Task: estimate the DFT (r2SCAN) result for ordered Zr₀.₅Ti₀.₅VMo₂N₄ in C2/m, No. 12.
Answer: density 7.750 g/cm³, mean distance to the nearest neighbour 2.124 Å, lattice constant a 9.861 Å, lattice constant b 5.736 Å, lattice constant c 7.440 Å and β of the conventional cell 131.4 °

Task: estimate the DFT (r2SCAN) result for In₂Sn₂BiSb in Pm, No. 6.
Answer: density 7.324 g/cm³, mean distance to the nearest neighbour 3.046 Å, mean distance from Sb to its 6 nearest neighbours 3.056 Å and mean distance from Bi to its 6 nearest neighbours 3.130 Å

Q: What does hybrid DFT (HSE06) give for CsKPdH₆ in F4̄3m, No. 216?
A: The density is 2.868 g/cm³, the mean distance to the nearest neighbour is 1.958 Å, the lattice constant a is 8.701 Å, the mean distance from K to its 12 nearest neighbours is 3.125 Å and the mean distance from Cs to its 12 nearest neighbours is 3.125 Å.

Q: What does DFT (PBEsol) give for CdHg₁₁S₁₂ in Pm, No. 6?
A: The density is 7.341 g/cm³, the mean distance to the nearest neighbour is 2.545 Å, the lattice constant a is 7.204 Å, the lattice constant b is 4.164 Å, the lattice constant c is 20.52 Å and the β of the conventional cell is 96.69 °.

Task: estimate the DFT (PBEsol) result for Sc3MnCu2Pb3 in Amm2.
Answer: density 8.740 g/cm³, mean distance to the nearest neighbour 2.780 Å, lattice constant a 4.387 Å, lattice constant b 11.69 Å, lattice constant c 6.952 Å and mean distance from Cu to its 12 nearest neighbours 3.023 Å

Q: What does DFT (r2SCAN) give for Y₂ScHf₃Ir₆ in Immm, No. 71?
A: The density is 14.68 g/cm³, the mean distance to the nearest neighbour is 2.814 Å, the lattice constant a is 4.536 Å, the lattice constant b is 6.997 Å, the lattice constant c is 13.63 Å and the mean distance from Sc to its 14 nearest neighbours is 3.011 Å.

Task: estimate the hybrid DFT (HSE06) result for Nb₂Ir₂GaSb in I4̄2d, No. 122.
Answer: density 11.26 g/cm³, mean distance to the nearest neighbour 2.601 Å, lattice constant a 6.082 Å, lattice constant c 12.15 Å and mean distance from Sb to its 4 nearest neighbours 2.643 Å

Q: What does DFT (r2SCAN) give for Mg₄Te₃SO₁₆ in P4̄3m, No. 215?
A: The density is 2.178 g/cm³, the mean distance to the nearest neighbour is 1.744 Å, the lattice constant a is 8.367 Å, the mean distance from S to its 4 nearest neighbours is 1.466 Å and the mean distance from Te to its 4 nearest neighbours is 1.793 Å.

Q: What does DFT (r2SCAN) give for CuRhAl₃ in P3m1, No. 156?
A: The density is 5.468 g/cm³, the mean distance to the nearest neighbour is 2.477 Å, the mean distance from Cu to its 11 nearest neighbours is 2.642 Å and the mean distance from Rh to its 11 nearest neighbours is 2.612 Å.

Task: estimate the hybrid DFT (HSE06) result for corundum-type Mg₄Nb₂O₉.
Answer: density 4.419 g/cm³, mean distance to the nearest neighbour 1.954 Å, lattice constant a 5.148 Å, lattice constant c 13.98 Å and mean distance from Nb to its 6 nearest neighbours 2.000 Å
Measurements on it find a = 5.161, c = 14.028 Å (diffraction).

Q: What does DFT (PBEsol) give for Eu₂Ca₄Sn₃Pb₅ in C2, No. 5?
A: The density is 7.071 g/cm³, the mean distance to the nearest neighbour is 3.087 Å, the lattice constant a is 6.436 Å, the lattice constant b is 21.03 Å, the lattice constant c is 6.451 Å and the β of the conventional cell is 92.67 °.

Task: estimate the r2SCAN+D3(BJ) result for SnWMoSe₃S₃ in Cm, No. 8.
Answer: density 6.366 g/cm³, mean distance to the nearest neighbour 2.475 Å, lattice constant a 16.24 Å, lattice constant b 3.365 Å, lattice constant c 7.422 Å and β of the conventional cell 109.8 °

Q: What does DFT (PBEsol) give for SnLaBiPbO₆ in R3, No. 146?
A: The density is 8.193 g/cm³, the mean distance to the nearest neighbour is 2.186 Å, the lattice constant a is 5.999 Å, the lattice constant c is 30.04 Å, the mean distance from Bi to its 3 nearest neighbours is 2.317 Å and the mean distance from La to its 3 nearest neighbours is 2.370 Å.

Q: What does DFT (r2SCAN) give for ZrFeNi₃Pd in R3m, No. 160?
A: The density is 8.754 g/cm³, the mean distance to the nearest neighbour is 2.501 Å, the lattice constant a is 4.746 Å, the lattice constant c is 12.53 Å, the mean distance from Ni to its 6 nearest neighbours is 2.415 Å and the mean distance from Pd to its 6 nearest neighbours is 2.498 Å.

Task: estimate the DFT (PBEsol) result for MgInSiN₃ in Cc, No. 9.
Answer: density 4.797 g/cm³, mean distance to the nearest neighbour 1.859 Å, lattice constant a 9.884 Å, lattice constant b 5.713 Å, lattice constant c 5.131 Å and β of the conventional cell 90.18 °

Q: What does DFT (r2SCAN) give for MgNiO₂ in P6̄m2, No. 187?
A: The density is 4.423 g/cm³, the mean distance to the nearest neighbour is 1.991 Å and the mean distance from Ni to its 4 nearest neighbours is 2.017 Å.

Q: What does DFT (PBEsol) give for SrAu₂SnSe₂S₂ in C2, No. 5?
A: The density is 6.557 g/cm³, the mean distance to the nearest neighbour is 2.459 Å, the lattice constant a is 10.08 Å, the lattice constant b is 8.174 Å, the lattice constant c is 6.619 Å and the β of the conventional cell is 130.2 °.

Q: What does DFT (PBEsol) give for AgZnPS3O in P1?
A: The density is 3.811 g/cm³, the mean distance to the nearest neighbour is 1.958 Å, the lattice constant a is 5.487 Å, the lattice constant b is 5.713 Å, the lattice constant c is 5.759 Å and the mean distance from O to its nearest neighbour is 1.546 Å.

Q: What does DFT (r2SCAN) give for ordered Cd₀.₈Zn₀.₂S₀.₂Te₀.₄Se₀.₄ in C2, No. 5?
A: The density is 5.453 g/cm³, the mean distance to the nearest neighbour is 2.617 Å, the lattice constant a is 6.158 Å, the lattice constant b is 30.82 Å, the lattice constant c is 6.163 Å and the β of the conventional cell is 90.33 °.

Task: estimate the DFT (r2SCAN) result for HfNbCoGe₂ in C2/m, No. 12.
Answer: density 10.12 g/cm³, mean distance to the nearest neighbour 2.438 Å, lattice constant a 9.473 Å, lattice constant b 3.929 Å, lattice constant c 9.452 Å and β of the conventional cell 117.5 °

Q: What does DFT (r2SCAN) give for ordered Hf₀.₅Ti₁.₅VTa₂C₅ in Pm, No. 6?
A: The density is 9.985 g/cm³, the mean distance to the nearest neighbour is 2.171 Å, the lattice constant a is 5.376 Å, the lattice constant b is 3.110 Å, the lattice constant c is 12.74 Å and the β of the conventional cell is 98.06 °.

Task: estimate the DFT (r2SCAN) result for Pb4Cd2Te3Se3 in C2.
Answer: density 7.615 g/cm³, mean distance to the nearest neighbour 2.931 Å, lattice constant a 7.669 Å, lattice constant b 13.27 Å, lattice constant c 7.648 Å and β of the conventional cell 110.3 °

Q: What does hybrid DFT (HSE06) give for BaCaSnP₂ in Cmc2₁, No. 36?
A: The density is 4.188 g/cm³, the mean distance to the nearest neighbour is 2.797 Å, the lattice constant a is 4.000 Å, the lattice constant b is 17.47 Å, the lattice constant c is 8.128 Å and the mean distance from P to its 3 nearest neighbours is 2.759 Å.

Task: estimate the hybrid DFT (HSE06) result for Ba4Sr2N3H3 in C2/m.
Answer: density 4.876 g/cm³, mean distance to the nearest neighbour 2.678 Å, lattice constant a 6.644 Å, lattice constant b 11.61 Å, lattice constant c 6.797 Å and β of the conventional cell 90.83 °

Task: estimate the DFT (PBEsol) result for Ta₂Mn₇FeCd₂ in Pm, No. 6.
Answer: density 11.08 g/cm³, mean distance to the nearest neighbour 2.506 Å, lattice constant a 4.784 Å, lattice constant b 4.763 Å, lattice constant c 6.753 Å and β of the conventional cell 90.90 °

Task: estimate the DFT (r2SCAN) result for Cs₂CeI₅Br in Cm, No. 8.
Answer: density 4.430 g/cm³, mean distance to the nearest neighbour 3.182 Å, lattice constant a 14.40 Å, lattice constant b 8.433 Å, lattice constant c 6.923 Å and β of the conventional cell 92.34 °

Q: What does DFT (r2SCAN) give for ordered Ca₃Sn₀.₅Si₀.₅O in P4/mmm, No. 123?
A: The density is 3.212 g/cm³, the mean distance to the nearest neighbour is 2.578 Å, the mean distance from Sn to its 12 nearest neighbours is 3.389 Å and the mean distance from Si to its 12 nearest neighbours is 3.354 Å.

Task: estimate the hybrid DFT (HSE06) result for CdNbVO₆ in Amm2, No. 38.
Answer: density 3.480 g/cm³, mean distance to the nearest neighbour 1.815 Å, lattice constant a 5.296 Å, lattice constant b 5.817 Å, lattice constant c 10.91 Å and mean distance from V to its nearest neighbour 1.567 Å

Task: estimate the DFT (PBEsol) result for Mg₂PbCu₂In₂ in C2/m, No. 12.
Answer: density 7.215 g/cm³, mean distance to the nearest neighbour 2.826 Å, lattice constant a 6.357 Å, lattice constant b 6.191 Å, lattice constant c 14.41 Å and β of the conventional cell 96.15 °

Q: What does DFT (r2SCAN) give for ordered RbGaSe₁.₅S₀.₅ in P1, No. 1?
A: The density is 3.821 g/cm³, the mean distance to the nearest neighbour is 2.645 Å, the lattice constant a is 6.109 Å, the lattice constant b is 7.044 Å, the lattice constant c is 7.076 Å and the mean distance from Ga to its 4 nearest neighbours is 2.388 Å.

Task: estimate the hybrid DFT (HSE06) result for CuAlSSe in Ama2.
Answer: density 4.124 g/cm³, mean distance to the nearest neighbour 2.309 Å, lattice constant a 7.745 Å, lattice constant b 7.736 Å, lattice constant c 10.84 Å and mean distance from Se to its 4 nearest neighbours 2.430 Å

Task: estimate the DFT (PBEsol) result for Ge₅Se₃S₃ in Cm, No. 8.
Answer: density 5.119 g/cm³, mean distance to the nearest neighbour 2.544 Å, lattice constant a 6.480 Å, lattice constant b 11.25 Å, lattice constant c 6.557 Å and β of the conventional cell 109.1 °